Calculated properties

compound & symmetry & method & result & measured \\
\hline
O6 Pb2 Te1 Ti1 & P4mm, #99 & r2SCANh & formation energy -1.80 eV per atom & - \\
Er1 Na1 O8 S2 & P2₁/m, #11 & r2SCAN0 & volume 12.3 Å³ per atom & volume = 12.70 Å³/atom (diffraction) \\
Ba2 Cs1 I6 Tl1 & Pmn2₁, #31 & PBE & volume 53.8 Å³ per atom & - \\
Ba1 Li1 P1 & P6̄m2, #187 & PBE & calculated least direct gap 0.74 eV & - \\
Ca1 N2 Zr1 & R3̄m, #166 & r2SCAN & density 4.98 g/cm³; cohesive energy 6.10 eV/atom & - \\
As1 Cl1 Te1 & P6₃mc, #186 & r2SCAN+D4, harmonic & lowest optical phonon at Γ (negative if imaginary) by r2SCAN 24 cm⁻¹; highest phonon at Γ without the LO shift by r2SCAN 262 cm⁻¹; lowest phonon among the waves that double the cell (negative if imaginary) by r2SCAN 18 cm⁻¹; most imaginary phonon (negative, or 0 if there is none) by r2SCAN 0 cm⁻¹; top of the phonon spectrum by r2SCAN 262 cm⁻¹; mean phonon frequency by r2SCAN 122 cm⁻¹ & - \\
Mn₃PtN antiperovskite & - & r2SCAN & bulk modulus 140 GPa & - \\
PtSi2As2 & Cc & r2SCAN+rVV10 & formation energy -0.38 eV per atom & - \\